[DFT-r2SCAN] HfTiN (space group Pmn2_1, No. 31): volume = 13.8 Å³/atom
[SevenNet-0+D3(BJ) (machine-learned potential)] SnSi3O8 (space group P-4m2), at 6 GPa: volume = 18.8 Å³/atom
[DFT-PBEsol] rock-salt ScSb (space group Fm-3m, No. 225): volume = 24.4 Å³/atom; vs experiment: volume = 24.87 Å³/atom (diffraction)
[WC] VC (space group P-6m2, No. 187), (0001) biaxial strain, ε = +1%: volume = 9.3 Å³/atom; vs experiment: unstrained VC (Fm-3m): volume = 9.14 Å³/atom (diffraction)
[PET-OMat-S (machine-learned potential)] PtNiGeSi (space group Pmn2_1, No. 31): volume = 14.6 Å³/atom
[DFT-PBEsol] HgBa2CuO4 (space group P4/mmm, No. 123), (001) biaxial strain, ε = -3%: volume = 17.1 Å³/atom
[RPBE] WHfO4 (space group Cmmm): volume = 12.4 Å³/atom
[DFT-PBEsol] PdAuAg6 (space group P4/mmm, No. 123), ε_[001] = -2%, uniaxial: volume = 16.3 Å³/atom
[DFT-PBEsol] TaTi3Si4 (space group Pmmm, No. 47), ε_[100] = +1.5%, uniaxial: volume = 14.6 Å³/atom
[GFN1-xTB (tight binding)] CoPtNi2Si4 (space group Pm) (remark: doubtful: it relaxed to a cell whose proportions differ from the given one's by over 8%): volume = 14.0 Å³/atom
[EAM (force field)] Fe5Co4Ni (space group R-3m, No. 166), (0001) biaxial strain, ε = +1.5%: volume = 11.7 Å³/atom
[DFT-PBEsol] chalcopyrite CuGaTe2: volume = 26.8 Å³/atom